First-principles data

crystal & space group & case & theory & remark & result & lab value \\
\hline
CrMoS$_6$ & No. 225 & - & PBE & - & formation energy 0.12 eV per atom & - \\
MgAlSe2I & P2/m & - & PBEsol & - & lattice constant a 4.609 Å; lattice constant b 3.693 Å; lattice constant c 8.067 Å; density 4.136 g/cm³; mean distance to the nearest neighbour 2.593 Å; β of the conventional cell 100.6 ° & - \\
N$_3$NbTa$_2$ & No. 143 & - & MS2 & - & density of states within about 0.4 eV of the Fermi level 0.116 states/eV per atom & - \\
WCrO6 & Amm2 & - & vdW-DF-cx & - & volume 13.4 Å³ per atom & - \\
CdS$_3$Zn$_2$ & No. 156 & biaxially strained by +2.4% in the (0001) plane & PBE0 & - & calculated smallest direct gap 3.091 eV & - \\
RuSe$_2$ & No. 205 & at a pressure of 6 GPa & PBEsol & doubtful: the gap is so narrow that the bands may be crossed or inverted & calculated smallest direct gap 0.527 eV & - \\
SSn & - & two-dimensional structure, -0.75% in-plane biaxial strain & r²SCAN & doubtful: it relaxed to a cell whose proportions differ from the given one's by over 8% & hole mass (harmonic mean over directions) 0.879 m_e; energy relative to the unstrained cell 0.694 meV/atom; mean in-plane stress, positive in tension -0.334 N/m & - \\
Ta4SeTe & - & sheet & PBE & - & work function 3.75 eV & - \\
BIn$_2$ & No. 58 & - & PET-MAD-S 1.6 (machine-learned potential) & - & formation energy 0.55 eV per atom & - \\
GaAlSb2 & Pm & -1.6% uniaxial strain along [010] & CHGNet 0.3.0 (machine-learned potential) & - & energy relative to the unstrained cell 0.547 meV/atom; uniaxial stress, positive in tension -0.366 GPa & - \\
O$_3$SrTi & No. 99 & at a pressure of 10 GPa & GW (G0W0 from LDA) & - & calculated band gap 3.53 eV & O3SrTi (Pm-3m) at ambient pressure: band gap = 3.22 eV \\
NiPd$_4$Si$_8$Ti$_3$ & No. 6 & - & PBE & - & lattice constant a 4.927 Å; lattice constant b 3.582 Å; lattice constant c 13.42 Å; density 6.037 g/cm³; mean distance to the nearest neighbour 2.439 Å; β of the conventional cell 98.04 ° & - \\
AlInLaN$_3$ & No. 156 & - & PET-MAD-S 1.6 (machine-learned potential) & - & formation energy -0.71 eV per atom & - \\
GeSi$_6$ & No. 160 & - & PBEsol & - & hole mass (harmonic mean over directions) 0.209 m_e & - \\
In$_2$O$_6$PbZr & No. 155 & at a pressure of 3 GPa & r²SCAN & - & change in volume -2.127 % & - \\
wurtzite AlSb & - & biaxially strained by -1% in the (11$\bar{2}$0) plane & WC & - & volume 29.3 Å³ per atom & unstrained AlSb (F-43m): volume = 28.86 Å³/atom (diffraction) \\
Sc2InAlN4 & C2/m & +1.6% uniaxial strain along [100] & LAK & - & calculated smallest direct gap 2.336 eV & - \\
CrTiNbN3 & P-3m1 & P-3m1 order with 33% unlike pairs & PBE & - & net magnetic moment 0.39 μB per atom & - \\
Ga$_2$STe & No. 69 & - & HSE06 & - & calculated band gap 0.31 eV & - \\
ferroelectric LiNbO$_3$ & - & initial space group Cc & HSE06@PBE & - & calculated smallest direct gap 5.511 eV & smallest direct gap = 4.3 eV (single crystal, 298 K, direct transition) \\
HgMn$_4$Pt & No. 26 & - & PBE & - & largest spin moment on one atom 3.500 μB & - \\
C$_4$Ge$_2$Pb$_3$Ta$_3$ & No. 156 & - & PBEsol & - & density of states within about 0.4 eV of the Fermi level 0.449 states/eV per atom & - \\
PSe$_3$Ti & - & two-dimensional structure, at the lattice parameters of TiPS$_3$ & LDA & - & work function 4.02 eV & - \\
CO$_8$Si$_3$ & No. 1 & - & r²SCAN & - & mean electron effective mass 0.58 electron masses & - \\
Si2GeO6 & C222 & +1% biaxial strain in the (001) plane & PBE & doubtful & hole mass (harmonic mean over directions) 2.857 m_e & - \\
FeKLaO$_6$Ta & No. 99 & - & PBEsol & not the ground state & density of states within about 0.2 eV of the Fermi level 0.337 states/eV per atom; spin polarisation near the Fermi level -52.14 %; largest spin moment on one atom 2.798 μB & - \\
NbMo & Pm-3m & - & AM05 & - & volume 16.2 Å³ per atom & - \\
Mn$_2$MoO$_6$ & No. 136 & - & PBE+U & - & lattice constant a 4.769 Å; lattice constant c 8.861 Å & - \\
Cr$_2$O$_{10}$P$_2$Sr & No. 70 & - & PBE+U & - & largest spin moment on one atom 2.590 μB & - \\
O$_2$PdSr & No. 123 & at the lattice parameters of BaPdO$_2$ & MACE-MPA-0 (machine-learned potential) & - & elastic constant C44 11.05 GPa; Poisson's ratio (Hill average) 0.295; longitudinal speed of sound in a polycrystal 3.990 km/s; transverse speed of sound in a polycrystal 2.150 km/s; elastic Debye temperature 279.4 K & - \\
AlGa$_2$O$_6$Sc & No. 187 & - & MACE-MPA-0 (machine-learned potential) & - & formation energy -2.55 eV per atom & - \\
Ti2TaVS8 & Cmm2 & - & PBE & - & density of states within about 0.4 eV of the Fermi level 0.459 states/eV per atom; spin polarisation near the Fermi level 37.04 %; largest spin moment on one atom 1.050 μB & - \\